Simulation summary

L10 FeNi [P4/mmm, No. 123] by r2SCAN => density of states within about 0.2 eV of the Fermi level 0.549 states/eV per atom, mean Fermi velocity 5.647 10⁵ m/s, spin polarisation near the Fermi level -52.81 %, largest spin moment on one atom 2.897 μB [experimental value: FeNi (alloy, Fm-3m): ordered moment = 2.6 μB (for Fe, neutron diffuse scattering)]
SnGe [P63/mmc], (10-10) surface, 17.8 Å film by LDA (remark: doubtful) => density of states within about 0.2 eV of the Fermi level 0.451 states/eV per atom
orthorhombic FeB(001) surface [Cmcm, No. 63], 8.9 Å thick layer by PBE => density of states within about 0.2 eV of the Fermi level 0.775 states/eV per atom, spin polarisation near the Fermi level -56.44 %, largest spin moment on one atom 1.663 μB
orthorhombic W₂VSi₆(001) surface [Immm, No. 71], 9.5 Å thick layer by r2SCAN => density of states within about 0.2 eV of the Fermi level 0.494 states/eV per atom
rhombohedral CuCoSi₄(112̄0) surface [R3̄m, No. 166], 3.9 Å thick layer by BLYP => density of states within about 0.2 eV of the Fermi level 0.385 states/eV per atom
orthorhombic NiPtGeSi(100) surface [Pmn2₁, No. 31], 3.5 Å thick layer by PBEsol => density of states within about 0.2 eV of the Fermi level 0.639 states/eV per atom
body-centered cubic Mo(110) surface, 13.4 Å thick layer by PBE => density of states within about 0.2 eV of the Fermi level 0.828 states/eV per atom
ZrWTi2C4 [R-3m], (11-20) surface, 7.8 Å film by PBEsol => density of states within about 0.2 eV of the Fermi level 0.336 states/eV per atom
lithium-intercalated graphite (LiC₆) by r2SCAN => density of states within about 0.2 eV of the Fermi level 0.149 states/eV per atom
Ta3Ga2, (100) film, about 10 Å thick, with Pb for the outermost Ga by PBE => density of states within about 0.2 eV of the Fermi level 0.593 states/eV per atom
orthorhombic NiTiSi₂(100) surface [Pmn2₁, No. 31], 5.7 Å thick layer by vdW-DF-cx => density of states within about 0.2 eV of the Fermi level 0.746 states/eV per atom
TaRe [Cmmm], (100) surface, 9.4 Å film by r2SCAN+SOC => density of states within about 0.2 eV of the Fermi level 0.794 states/eV per atom
TiIrSi2 [Pmc21], (010) surface, 13.9 Å film by PBEsol => density of states within about 0.2 eV of the Fermi level 0.661 states/eV per atom
Fe2Si [P-3m1], (10-10) surface, 6.8 Å film by PBE => density of states within about 0.2 eV of the Fermi level 0.812 states/eV per atom, spin polarisation near the Fermi level -20.57 %, largest spin moment on one atom 2.328 μB
Pb, (001) film, about 7 Å thick, with Sb for the outermost Pb by r2SCAN => density of states within about 0.2 eV of the Fermi level 0.631 states/eV per atom
NiFeB₂, (010) thin film, slab thickness of about 7 Å, surface indexed in the ordered cell by PBE+rVV10L => density of states within about 0.2 eV of the Fermi level 0.550 states/eV per atom, spin polarisation near the Fermi level -17.94 %, largest spin moment on one atom 1.974 μB
WC-type NbN [P-6m2] by optB88-vdW => density of states within about 0.2 eV of the Fermi level 0.121 states/eV per atom
hexagonal MgBC [P6̄m2, No. 187] by PBEsol => density of states within about 0.2 eV of the Fermi level 0.167 states/eV per atom, mean Fermi velocity 11.38 10⁵ m/s
orthorhombic WCSe [Pmn2₁, No. 31], isolated sheet, 2-layer-thick film by PBE+D3(BJ) => density of states within about 0.2 eV of the Fermi level 0.337 states/eV per atom
monoclinic Cu₄Ni [C2/m, No. 12] by PBE => density of states within about 0.2 eV of the Fermi level 0.478 states/eV per atom
rhombohedral AuPd(112̄0) surface [R3̄m, No. 166], 7.1 Å thick layer by r2SCAN => density of states within about 0.2 eV of the Fermi level 0.639 states/eV per atom
trigonal Si₂CGe(112̄0) surface [P3m1, No. 156], 5.1 Å thick layer by PBE => density of states within about 0.2 eV of the Fermi level 0.465 states/eV per atom
trigonal In₂CO(112̄0) surface [P3m1, No. 156], 5.6 Å thick layer by PBEsol => density of states within about 0.2 eV of the Fermi level 0.355 states/eV per atom
orthorhombic Ni₄PtFe₅ [Pmmm, No. 47] by AM05 => density of states within about 0.2 eV of the Fermi level 0.650 states/eV per atom, spin polarisation near the Fermi level -44.78 %, largest spin moment on one atom 2.708 μB